Calculated properties

At the r2SCAN meta-GGA level, PtAlNbO6 [P21] shows a V/N of 11 Å³/atom.

According to r2SCAN+rVV10, PbAuInO5 [P212121] has a V/N of 14 Å³/atom.

According to r2SCAN+U, MnGeO2(BO3) [P-1, no. 2] has a V/N of 9 Å³/atom.

According to r2SCAN+rVV10, Cu2Mo2Te5 [P3, no. 143] has a V/N of 24 Å³/atom.

At the HSE06 hybrid DFT level, ZnGe2(NH3)2(CH3)2S4 [I212121, no. 24] shows a V/N of 21 Å³/atom.

At the HSE06 hybrid DFT level, BaBe(CO3)2 [I-42d, no. 122] shows a V/N of 13 Å³/atom.

According to r2SCAN meta-GGA, Ta3Fe2Si [P-3m1, no. 164] has a V/N of 15 Å³/atom.

At the r2SCAN meta-GGA level, VPdSi [Pnma, no. 62] shows a V/N of 14 Å³/atom.

At the r2SCAN meta-GGA level, MoMn2C2 [Cmcm] shows a V/N of 11 Å³/atom.

At the r2SCAN meta-GGA level, SnP2O7 [R-3, no. 148] shows a V/N of 14 Å³/atom. In experiments on SnP2O7 (Pa-3), the volume is 14.04 Å³/atom (diffraction).

According to r2SCAN meta-GGA, HfRu5Cu2 [P-6m2, no. 187] has a V/N of 14 Å³/atom.

According to r2SCAN+rVV10, TeO [P21, no. 4] has a V/N of 20 Å³/atom.

According to r2SCAN meta-GGA, LiCr5As6 [Pnnm, no. 58] has a V/N of 17 Å³/atom.

At the r2SCAN+U level, MnO [Pbca, no. 61] shows a V/N of 14 Å³/atom. Experimentally, MnO (Fm-3m) has a volume of 10.97 Å³/atom (diffraction).

At the r2SCAN meta-GGA level, RuCu [C2/m] shows a V/N of 13 Å³/atom.

According to r2SCAN meta-GGA, Ca3SnO4 [R-3m, no. 166] has a V/N of 15 Å³/atom.

According to r2SCAN meta-GGA, Ta4Si3 [I-43d, no. 220] has a V/N of 16 Å³/atom.

At the r2SCAN meta-GGA level, Hf5C2 [Cm, no. 8] shows a V/N of 17 Å³/atom.

According to r2SCAN meta-GGA, La2WO5 [I4/m, no. 87] has a V/N of 15 Å³/atom.

According to r2SCAN meta-GGA, Nb2ReCoB3 [Cmcm, no. 63] has a V/N of 11 Å³/atom.

According to r2SCAN meta-GGA, SrCoMoN3 [P21/m, no. 11] has a V/N of 14 Å³/atom.

At the r2SCAN meta-GGA level, Mn4Ni7Zn [P4/mmm, no. 123] shows a V/N of 12 Å³/atom.

According to HSE06 hybrid DFT, Sc2GaTiO6 [Pna21, no. 33] has a V/N of 12 Å³/atom.

According to r2SCAN meta-GGA, ScF3 [Pm-3m] has a V/N of 16 Å³/atom. Experiment gives it a volume of 16.15 Å³/atom (300 K, diffraction).

At the r2SCAN meta-GGA level, LaRhB [P21/c, no. 14] shows a V/N of 19 Å³/atom.

At the r2SCAN meta-GGA level, ScW2N5 [P-3, no. 147] shows a V/N of 15 Å³/atom.

At the r2SCAN+rVV10 level, BiAlSe2F4 [P21, no. 4] shows a V/N of 17 Å³/atom.

According to r2SCAN meta-GGA, La3Rh2Pt [C2/c] has a V/N of 24 Å³/atom.

According to DFT (PBEsol), Hf3Ti2Co2Pd13 [P4/mmm] has a V/N of 15 Å³/atom.

At the r2SCAN meta-GGA level, HfFeSi2 [Immm, no. 71] shows a V/N of 14 Å³/atom.

According to r2SCAN+rVV10, Ni2ZnAs2 [I4/mmm] has a V/N of 15 Å³/atom.

According to r2SCAN meta-GGA, Li2MgCdHfO5 [Cm, no. 8] has a V/N of 10 Å³/atom.